Simulation summary

[PET-OMat-S (machine-learned potential)] NbRuAl2 [I-4m2]: V/N = 15.4 Å³/atom
[PET-OMat-S (machine-learned potential)] Y3Sc2InN6 [P3m1]: V/N = 13.4 Å³/atom
[GGA-PBEsol] LiMgAs [P4/nmm]: V/N = 17.2 Å³/atom
[GGA-PBE] In2GaAl2P5 [Cm], -3% (010) biaxial strain: V/N = 22.0 Å³/atom
[GGA-PBE] ordered Mo5Ge1.5Si1.5 [Fmm2], -2.4% [100] uniaxial strain: V/N = 14.7 Å³/atom
[GFN1-xTB (tight binding)] TaW3S2Se6 [Pm]: V/N = 18.0 Å³/atom
[r²SCAN] CdSnSb2 [P3m1], +1% [0001] uniaxial strain: V/N = 35.5 Å³/atom
[PBE+D3(BJ)] AlB5N6 [P-6m2]: V/N = 10.2 Å³/atom
[SevenNet-0+D3(BJ) (machine-learned potential)] ordered Sn0.5Ge0.5O2 [Pmn21], -2% (010) biaxial strain: V/N = 10.8 Å³/atom
[r²SCAN] PbSnSe2 [Pmm2]: V/N = 28.8 Å³/atom
[GGA-PBEsol] TiWCu6 [Pmm2]: V/N = 12.5 Å³/atom
[CHGNet 0.3.0+D3(BJ) (machine-learned potential)] ZrSnSSe3 [P3m1], +1% (0001) biaxial strain: V/N = 24.0 Å³/atom
[GGA-PBEsol] La2AgInSb4 [P-4m2], P = 3 GPa: V/N = 25.8 Å³/atom
[PET-OMat-S (machine-learned potential)] Hf2CoNiSi2 [R3m], +1% [0001] uniaxial strain: V/N = 16.1 Å³/atom
[PET-OMat-S (machine-learned potential)] AsAl2BN4 [Pm], -0.75% (001) biaxial strain: V/N = 9.7 Å³/atom
[GGA-PBEsol] HfMo2Cr [P2/m]: V/N = 15.4 Å³/atom
[SevenNet-0 (machine-learned potential)] half-Heusler NiMnSb, P = 10 GPa: V/N = 15.6 Å³/atom [measured: NiMnSb (F-43m) at ambient pressure: volume 17.35 Å³/atom (diffraction)]
[PBE+D3(BJ)] ordered NiS0.5Te0.5 [R3m], -3.6% (0001) biaxial strain: V/N = 16.2 Å³/atom
[vdW-DF-C09] ordered GeS1.5Se0.5 [P3m1]: V/N = 20.3 Å³/atom
[LDA] Ag, P = 6 GPa: V/N = 15.4 Å³/atom [measured: Ag (Fm-3m) at ambient pressure: volume 17.06 Å³/atom (diffraction)]
[GGA-PBEsol] MgY2Ge2 [P4/mbm]: V/N = 21.7 Å³/atom
[LDA] ordered Sb2S1.5Te1.5 [C2/m], +2.4% [001] uniaxial strain: V/N = 28.2 Å³/atom
[GGA-PBE] Fe6GaBi [P-6m2], FM state: V/N = 13.8 Å³/atom
[PET-OMAD-S+D3(BJ) (machine-learned potential)] CsLiS [P63/mmc]: V/N = 25.0 Å³/atom
[r²SCAN] BaPbF4 [R-3m]: V/N = 18.4 Å³/atom
[PET-OMat-S (machine-learned potential)] B3Al2Sb5 [R3m], at 1.5 GPa: V/N = 22.3 Å³/atom
[AM05] β1-Ni3Si: V/N = 10.4 Å³/atom
[GFN1-xTB (tight binding)] Si2GeSn [P-4m2], +0.75% biaxial strain in the (001) plane: V/N = 25.1 Å³/atom
[GGA-PBEsol] ordered Sc0.75Ga0.25N [R-3m], +0.75% [11-20] uniaxial strain: V/N = 10.8 Å³/atom
[PET-OMAD-S (machine-learned potential)] GaAl5As6 [Cm]: V/N = 22.9 Å³/atom
[LDA] InAlAsSb [P3m1]: V/N = 28.2 Å³/atom
[MACE-MPA-0 (machine-learned potential)] CdFeO2 [P4/mmm], P = 3 GPa: V/N = 12.4 Å³/atom